Calculated properties

The neutral nickel vacancy in Cu₂Ni in Immm, orthorhombic (27-atom cell) was studied in r2SCAN meta-GGA (remark: doubtful), where its density of states within about 0.4 eV of the Fermi level equals 0.719 states/eV per atom. Within PBE0@PBE, a slab cut parallel to the (010) plane of gallium(III) selenide (Ga₂Se₃) (about 12 Å thick, with S for the outermost Se) is found to have a theoretical smallest direct gap of 2.856 eV. A (111)-oriented surface of cubic barium chloride (4.2 Å film) was studied in r2SCAN meta-GGA, where its ionization energy equals 7.35 eV. The (110) surface of zinc-blende CdS in F-43m (14.4 Å film) was studied in DFT-LDA, where its theoretical smallest direct gap equals 1.556 eV. As measured, bulk CdS (F-43m) has a band gap of 2.5 eV. A (112̄0)-oriented surface of ordered In₀.₇₅Ga₀.₂₅N in R3m, rhombohedral (3.4 Å film) was studied in DFT (PBEsol), where its mean distance to the nearest neighbour equals 1.966 Å, its distance between the film's outermost nuclei equals 2.000 Å and its shortest distance between two atoms equals 1.837 Å. Within DFT (PBEsol), a (112̄0)-oriented surface of Pt₂SSeTe₂ in P3m1, trigonal (3.9 Å film) is found to have a surface energy of 0.68 J/m2. The (110) surface of SiSe2 in I-42d (10.0 Å film) was studied in PBE+D3 (remark: doubtful: it includes the strain energy of another functional's geometry), where its surface energy equals 0.61 J/m2. Within r2SCAN meta-GGA, rhombohedral graphite (carbon) (remark: doubtful: the gap is so narrow that the bands may be crossed or inverted) is found to have a theoretical smallest direct gap of 0.035 eV. As measured, C (diamond, Fd-3m) has a smallest direct gap of 7.3 eV (298 K).